Zr3N2 (space group R-3c) (under biaxial strain of -1% in the (10-10) plane) was studied in SevenNet-l3i5 (machine-learned potential), where its ΔE vs. the undeformed cell equals 2.667 meV atom⁻¹ and its mean in-plane stress σ_∥ (positive = tensile) equals -2.924 GPa. WIr3 (space group Pm-3m) was studied in MACE-MPA-0 (machine-learned potential), where its volume per atom equals 14.7 Å^3/atom. Experiment gives WIr3 (P63/mmc) a volume of 14.35 Å³/atom (diffraction). GaScO3 (space group R3c) (under biaxial strain of +2% in the (0001) plane) was studied in PBEsol, where its volume per atom equals 10.9 Å^3/atom. Within r2SCAN, FeNi (space group Pm-3m) is found to have a net spin moment of 1.89 μB per atom. When FeNi (alloy, Fm-3m) is measured, the saturation moment per atom is 1.64 μB (magnetic induction). Within LAK, Ga3Ag3Ca2 (space group Pm) (under biaxial strain of +3% in the (010) plane) is found to have a near-Fermi-level density of states (DOS, window half-width ≈ 0.2 eV) of 0.443 states/eV per atom. TiZrBa2O6 (space group P4/mmm) (under 8 GPa) was studied in PBEsol (remark: doubtful), where its hole effective mass (harmonic mean over directions) equals 1.184 mₑ. Within PBEsol, SnNiAg2 (space group Pmn21) is found to have a volume per atom of 16.1 Å^3/atom. A two-dimensional crystal of WTaSe4 was studied in PBE, where its ΔH_f equals -0.67 eV/atom. Zr2S3Se (space group P3m1) (same cell size and shape as Sn2S3Se) was studied in PBE+D3(BJ), where its nearest-neighbor distance averaged over all atoms equals 2.584 Å and its mean distance d_avg of the 6 nearest atoms from the Zr site equals 2.596 Å. Ni4Re (space group I4/m) was studied in PBE (remark: doubtful), where its near-Fermi-level density of states (DOS, window half-width ≈ 0.2 eV) equals 0.590 states/eV per atom. CoMnSc (space group Imma) (under +3.38% shear between [010] and [001]) was studied in PBE (remark: not the ground state), where its net spin moment equals 0.40 μB per atom. Within SCAN, anatase-type zirconia is found to have a volume per atom of 14.3 Å^3/atom. When ZrO2 (P21/c) is measured, the volume is 11.73 Å³/atom (298 K, diffraction). Within TASK, rutile hafnium oxide (space group P42/mnm) is found to have a computed minimum vertical band gap of 5.515 eV. In experiments on HfO2 (phase not stated), the smallest direct gap is 5.9 eV. Ta2Li2P3Cl3 (space group Amm2) was studied in LDA (remark: doubtful: it includes the strain energy of another functional's geometry), where its ΔH_f equals -0.73 eV/atom. Hf3Si3As8 (space group C2) was studied in rSCAN (remark: doubtful: it includes the strain energy of another functional's geometry), where its ΔH_f equals -0.33 eV/atom. A two-dimensional crystal of NbTaPdS6 (+3% in-plane biaxial strain) was studied in AM05, where its work function φ equals 5.57 eV.